Simulation summary

Experiment gives N4Si3 (P31c) a formation enthalpy of -828.7 kJ/mol (powder, 298.15 K, fluorine combustion calorimetry). We ran DFT (LDA) on α-N4Si3 (remark: doubtful: it includes the strain energy of another functional's geometry) and found that its ΔHf is -1.49 eV per atom.
We ran PET-OMat-S (machine-learned potential) on CsNaHgSe2 (cesium sodium mercury selenide) (I-4m2) and found that its ΔHf is -0.83 eV per atom.
When AgLa2Y (P4/mmm) is calculated with DFT (LDA), the ΔHf is -0.04 eV per atom.
We ran SG4 on ScSeF (C2/m) (remark: doubtful: it includes the strain energy of another functional's geometry) and found that its ΔHf is -2.53 eV per atom.
When ZnC4H4Se2S2 (C2) is calculated with DFT-PBEsol, the ΔHf is 0.01 eV per atom.
We ran vdW-DF3-opt1 on KNaCdTe2 (potassium sodium cadmium telluride) (I-4m2) and found that its ΔHf is -0.79 eV per atom.
We ran DFT-HSE06 on ZrSc7Bi4 (I-42m) and found that its ΔHf is -0.65 eV per atom.
We ran DFT-PBEsol on Al4BNP4 (R3m) and found that its ΔHf is -0.43 eV per atom.
When C3Si2Ti (P3m1) is calculated with MACE-MPA-0 (machine-learned potential), the ΔHf is -0.13 eV per atom.
We ran DFT-r2SCAN on KNa2RbS3SeZr (Cm) and found that its ΔHf is -1.53 eV per atom.
We ran PET-OMAD-S (machine-learned potential) on MoPt intermetallic (P4/nmm) and found that its ΔHf is -0.21 eV per atom.
We ran DFT-PBEsol on Ta3Nb2Au intermetallic (P4/mmm) and found that its ΔHf is -0.04 eV per atom.
We ran SevenNet-0 (machine-learned potential) on CaY2InO (calcium yttrium indium oxide) (P4/mmm) and found that its ΔHf is -1.49 eV per atom.
When PtGe2 (platinum germanide) (Pnnm) is calculated with DFT-HSE06, the ΔHf is -0.41 eV per atom.
We ran DFT-r2SCAN on Y2ScInO (yttrium scandium indium oxide) (P4/mmm) and found that its ΔHf is -1.60 eV per atom.
As measured, GaSb (F-43m) has a formation enthalpy of -41.9 kJ/mol. When GaSb (gallium antimonide) (R-3m) is calculated with r2SCAN+rVV10 (remark: doubtful: it includes the strain energy of another functional's geometry), the ΔHf is -0.12 eV per atom.
When HfTaGe (Fmmm) is calculated with MACE-MPA-0 (machine-learned potential), the ΔHf is -0.46 eV per atom.
When RuCu3 intermetallic (Pmmm) is calculated with DFT-HSE06 (remark: doubtful: it includes the strain energy of another functional's geometry), the ΔHf is 0.25 eV per atom.
We ran r2SCAN+SOC on AgCu2Sn4 intermetallic (R-3m) and found that its ΔHf is 0.07 eV per atom.
When MgZn3O4 (magnesium zinc oxide) (P-4m2) is calculated with BLYP, the ΔHf is -1.86 eV per atom.
We ran r2SCAN+D3(BJ)-ATM on LaY2Sn intermetallic (P4/mmm) and found that its ΔHf is -0.38 eV per atom.
When Al5N2P3 (R3m) is calculated with PET-MAD-S 1.6+D3(BJ) (machine-learned potential), the ΔHf is -0.76 eV per atom.
We ran DFT-PBEsol on Cd4O3S (P-43m) and found that its ΔHf is -0.87 eV per atom.
We ran PBEsol+D4+SOC on F2Ra2Se (I4/mmm) and found that its ΔHf is -3.05 eV per atom.